Simulation summary

Q: What does GW (G₀W₀@PBEsol) give for HfLi$_2$O$_3$ (C2/m, No. 12) (+2% (001) biaxial strain)?
A: The calculated band-gap energy is 6.24 eV.

Task: estimate the LDA (VWN) result for LaMnAu2 (P4/mmm).
Answer: DOS within ~0.2 eV of E$_F$ 0.678 states/eV per atom, avg. Fermi velocity v$_F$ 4.255 10⁵ m/s, spin polarization near E$_F$ -25.57 % and maximum spin magnetic moment on a single atom 3.794 Bohr magnetons

Task: estimate the HSE06@PBE result for AlBNP (P$\bar{6}$m2, No. 187) (with the lattice vectors of GaBNP).
Answer: calculated smallest direct gap 1.318 eV

Q: What does r2SCAN give for Ni$_4$MnLiO$_8$ (I$\bar{4}$m2, No. 119)?
A: The net magnetic moment μ is 0.57 μB per atom.

Task: estimate the PBEsol result for NaI (Fm$\bar{3}$m, No. 225).
Answer: a-axis lattice constant 6.392 Å, density 3.812 g/cm^3, mean distance to the closest neighbouring atom 3.196 Å, shortest I–X distance (X in the first shell) 3.196 Å and distance from I to its farthest first-shell neighbor 3.196 Å
In experiments on it, a = 6.462 Å (NaCl structure) and the density is 3.67 g/cm³.

Q: What does PBE give for cubic perovskite NbSrO$_3$ (-0.5% uniaxial strain parallel to [110])?
A: The average volume per atom is 13.4 A^3/atom.
As measured, unstrained NbSrO3 (Pnma) has a volume of 13.07 Å³/atom (diffraction).

Task: estimate the PBE result for L10 PdFe.
Answer: net magnetic moment μ 1.64 μB per atom
Measurements on Fe0.5Pd0.5 (alloy, Fm-3m) find a saturation moment per atom of 1.604 μB.

Task: estimate the MACE-MPA-0 (machine-learned potential) result for TiSc$_4$N$_4$P (Cm, No. 8) (-3% (100) biaxial strain).
Answer: average volume per atom 11.8 A^3/atom

Task: estimate the PBEsol result for Cu$_3$Pt$_2$Co$_3$ (P4mm, No. 99) (-2% (001) biaxial strain).
Answer: DOS within ~0.2 eV of E$_F$ 0.881 states/eV per atom, spin polarization near E$_F$ -51.84 %, maximum spin magnetic moment on a single atom 1.683 Bohr magnetons, E(ε) − E(0) 7.198 meV/atom and average in-plane normal stress (+ tensile, − compressive) -5.072 GPa

Task: estimate the PBE result for ZnSiN$_2$ (R3m, No. 160).
Answer: electron effective mass m* 0.20 m0

Task: estimate the PBE result for ScNbO4 (Cmmm) (+1.5% uniaxial strain along [100]).
Answer: E(ε) − E(0) 3.362 meV/atom and applied uniaxial stress (σ > 0 for tension) 5.984 GPa

Task: estimate the HSE06 result for Ti$_2$PbBaO$_6$ (Pmm2, No. 25).
Answer: calculated smallest direct gap 3.465 eV

Task: estimate the PBE result for GeC$_7$ (P$\bar{4}$3m, No. 215) (-1% (001) biaxial strain).
Answer: orientationally averaged effective hole mass (harmonic average) 0.344 m0, E(ε) − E(0) 4.254 meV/atom and average in-plane normal stress (+ tensile, − compressive) -7.842 GPa

Task: estimate the r2SCAN+D4 result for S (P3$_1$21, No. 152).
Answer: calculated smallest direct gap 2.595 eV

Task: estimate the WC result for MgGeN$_2$ (R3m, No. 160).
Answer: calculated band-gap energy 0.20 eV
Experiment gives MgGeN2 (Pna21) a band gap of 4.28 eV (film, optical transmittance).

Q: What does PBE+D3(BJ) give for WTaAs$_2$Cl$_2$ (P$\bar{6}$m2, No. 187)?
A: The average volume per atom is 18.4 A^3/atom.

Q: What does PBEsol give for LaLuY2O6 (Pm) (-1% uniaxial strain along [010])?
A: The average volume per atom is 13.8 A^3/atom.

Q: What does PET-OMat-S (machine-learned potential) give for CeLaB$_8$C$_4$ (I4/mmm, No. 139)?
A: The average volume per atom is 9.3 A^3/atom.

Q: What does PET-OMAD-S (machine-learned potential) give for InSc$_2$N$_3$ (I4/mmm, No. 139)?
A: The isotropic shear modulus μ (Hill approximation) is 122.3 GPa, the polycrystalline Young's modulus (Hill) is 302.4 GPa, the elastic modulus C$_{11}$ is 381.7 GPa, the elastic modulus C$_{12}$ is 80.84 GPa, the elastic modulus C$_{13}$ is 120.3 GPa and the elastic modulus C$_{33}$ is 312.7 GPa.

Task: estimate the PBEsol result for VO2 (Pbca) (on the lattice of TiO2).
Answer: net magnetic moment μ 0.33 μB per atom

Task: estimate the GW (G₀W₀@PBE) result for Ge2CO6 (C222) (at 7.5 GPa).
Answer: calculated band-gap energy 6.32 eV

Task: estimate the EAM (force field) result for TiFe (Pm-3m) (+3.6% biaxial strain in the (001) plane, other dimensions held).
Answer: E(ε) − E(0) 30.92 meV/atom and average in-plane normal stress (+ tensile, − compressive) 9.088 GPa

Task: estimate the PBEsol result for Co3Pt3PdZn (P4mm).
Answer: net magnetic moment μ 0.84 μB per atom

Q: What does MACE-MPA-0 (machine-learned potential) give for ZnCdCu$_2$O$_4$ (Pm, No. 6)?
A: The average volume per atom is 13.1 A^3/atom.